Calculations on elpasolite Cs2LiYCl6 (space group Fm-3m) (+1% biaxial strain in the (110) plane) with HSE06@PBE yield a calculated band gap of 6.54 eV. Experimentally, unstrained Cs2LiYCl6 (Fm-3m) has a band gap of 7.5 eV (estimate from optical spectroscopy). With DFT (PBE), we obtain for monoclinic ordered Hf0.25Ti0.75N (space group C2/m) a volume of 10.1 Å³ per atom. Calculations on rhombohedral InGa3P2Sb2 (space group R3m) with SevenNet-0 (machine-learned potential) yield an elastic constant C44 of 16.34 GPa, a Poisson's ratio (Hill average) of 0.321, a Vickers hardness (empirical estimate) of 2.864 GPa, a longitudinal speed of sound in a polycrystal of 3.835 km/s, a transverse speed of sound in a polycrystal of 1.968 km/s and an elastic Debye temperature of 219.6 K. Calculations on monoclinic sodium hydroxide (+2% (001) biaxial strain, out-of-plane dimension fixed) with r2SCAN meta-GGA (remark: doubtful) yield a hole mass (harmonic mean over directions) of 1.526 m_e. With MACE-MPA-0 (machine-learned potential), we obtain for tetragonal GeScInSe4 (space group I-4m2) a lowest optical phonon at the zone centre (negative if imaginary) of -55.23 cm⁻¹. With DFT (PBE), we obtain for PdAu3Sn2 (space group C2/m) (-0.75% biaxial strain in the (001) plane) a density of states within about 0.4 eV of the Fermi level of 0.389 states/eV per atom, an energy relative to the unstrained cell of 0.385 meV/atom and a mean in-plane stress, positive in tension of -0.442 GPa. With DFT (PBEsol), we obtain for TiO2 (space group P3221) (+1.6% biaxial strain in the (0001) plane, other dimensions held) (remark: without LO-TO splitting) a highest zone-center phonon frequency of 945 cm⁻¹. Measurements on unstrained TiO2 (rutile, P42/mnm) find a highest zone-centre phonon of 826 cm⁻¹ (B2g, highest Raman-active mode). With HSE06@PBE, we obtain for monoclinic zirconium silicate (space group P21/c) a calculated smallest direct gap of 4.717 eV. With LDA (VWN), we obtain for hexagonal ordered W0.5Mo0.5S2 (space group P-6m2) a calculated band gap of 0.73 eV. Measurements on W0.5Mo0.5S2 (alloy, P63/mmc) find a band gap of 1.4 eV (photoluminescence at ambient conditions). Calculations on orthorhombic BaBiO2Cl (space group Cmcm) ((001) biaxial strain, ε = +2%) with PET-OMat-S (machine-learned potential) yield a volume of 23.9 Å³ per atom. With DFT (PBE), we obtain for tetragonal LaLuAl2O6 (space group P4/mmm) a density of 7.359 g/cm³, a mean distance to the nearest neighbour of 2.010 Å, a lattice constant a of 3.741 Å, a lattice constant c of 7.478 Å and a mean distance from the Lu site to its 12 nearest neighbours of 2.611 Å. Calculations on rhombohedral InAlO3 (space group R32) (-2.25% (11-20) biaxial strain, out-of-plane dimension fixed) with PBE+D3(BJ) yield a calculated smallest direct gap of 2.867 eV. Calculations on hexagonal MgScPtSi (space group P63mc) (-4.5% axial strain in the [1-100] direction) with DFT (PBEsol) yield a volume of 17.1 Å³ per atom. With DFT (PBEsol), we obtain for hexagonal Ca3TiCAs2 (space group P-6m2) (under 4 GPa) (remark: not the ground state) a calculated band gap of 0.00 eV. With r2SCAN meta-GGA, we obtain for monoclinic SnGe2S3 (space group Cm) a mean electron effective mass of 0.54 electron masses. Calculations on trigonal CaZn2P2 (space group P-3m1) (-2% axial strain in the [0001] direction) with DFT (PBEsol) (remark: doubtful) yield a static dielectric constant of 18.6. With DFT-LDA, we obtain for tetragonal CSi3 (space group P-4m2) a volume of 14.3 Å³ per atom. Calculations on hexagonal GaBNP (space group P-6m2) ((0001) biaxial strain, ε = +2.4%) with CHGNet 0.3.0+D3(BJ) (machine-learned potential) yield an energy relative to the unstrained cell of 20.31 meV/atom and a mean in-plane stress, positive in tension of 8.598 GPa. With r2SCAN meta-GGA, we obtain for rutile-type zirconia ((001) biaxial strain, ε = -1%) a calculated smallest direct gap of 4.234 eV. In the lab, unstrained ZrO2 (monoclinic, P21/c) shows a smallest direct gap of 5.3 eV (electron energy loss spectroscopy). With PET-OMAD-S (machine-learned potential), we obtain for tetragonal ordered Zr0.5Ti0.5N (space group P4/mmm) (-2.4% (001) biaxial strain, out-of-plane dimension fixed) a lowest optical phonon at the zone centre (negative if imaginary) of 223.2 cm⁻¹. With DFT (PBEsol), we obtain for hexagonal K2CdZnAs2 (space group P-6m2) a formation energy of -0.38 eV per atom. With PET-OMat-S+D3(BJ) (machine-learned potential), we obtain for trigonal ordered InP0.5As0.5 (space group P3m1) ((0001) biaxial strain, ε = +3%) (remark: without LO-TO splitting) a highest zone-center phonon frequency of 307 cm⁻¹. Calculations on rhombohedral double perovskite Ba2BiTaO6 ((0001) biaxial strain, ε = -1%) with HSE06@PBE yield a calculated band gap of 3.79 eV. In the lab, Ba2BiTaO6 (R-3) shows a band gap of 3.2 eV (film, 40 nm, optical absorption). With DFT-LDA, we obtain for hexagonal Hf2Al3C4 (space group P63/mmc) (remark: doubtful: it includes the strain energy of another functional's geometry) a formation energy of -0.57 eV per atom. With HSE06@PBE, we obtain for M'-YTaO4 (space group P2/c) a calculated band gap of 5.93 eV. Experiment gives YTaO4 (P2/c) a band gap of 5.1 eV (powder, absorption edge and luminescence excitation). Calculations on Sr3NbRu2O9 (space group Cmmm) (-1% biaxial strain in the (001) plane) with DFT (PBE) yield a lattice constant a of 5.592 Å, a lattice constant b of 16.80 Å, a lattice constant c of 4.027 Å, a density of 6.163 g/cm³, a mean distance to the nearest neighbour of 2.127 Å and a shortest distance from O to its first shell of neighbours of 1.956 Å. Calculations on monoclinic VSnTe4 (space group P2/m) with vdW-DF-cx (remark: not the ground state; doubtful: it includes the strain energy of another functional's geometry) yield a formation energy of -0.18 eV per atom. With r2SCAN meta-GGA, we obtain for trigonal Ga3P2Sb (space group P3m1) ((0001) biaxial strain, ε = -1%) a calculated band gap of 0.15 eV. In the lab, Ga3P2Sb (alloy, F-43m) shows a band gap of 1.7 eV (film, spectroscopic ellipsometry). With DFT (PBEsol), we obtain for tetragonal ordered Sn0.5Ge0.5 (space group I-4m2) (-1% axial strain in the [110] direction) a volume of 22.4 Å³ per atom. Calculations on orthorhombic TiVO4 (space group Cmmm) with PET-OMat-S (machine-learned potential) yield a volume of 10.5 Å³ per atom. With DFT (PBEsol), we obtain for orthorhombic lanthanum tantalate ((001) biaxial strain, ε = +3.6%) a longest distance from Ta to its first shell of neighbours of 2.049 Å and a strain normal to the (001) plane of -2.943 %. With PET-OMAD-S+D3(BJ) (machine-learned potential), we obtain for K4Li2AsP (space group Amm2) (+3% biaxial strain in the (001) plane, other dimensions held) an energy relative to the unstrained cell of 6.887 meV/atom and a mean in-plane stress, positive in tension of 1.271 GPa.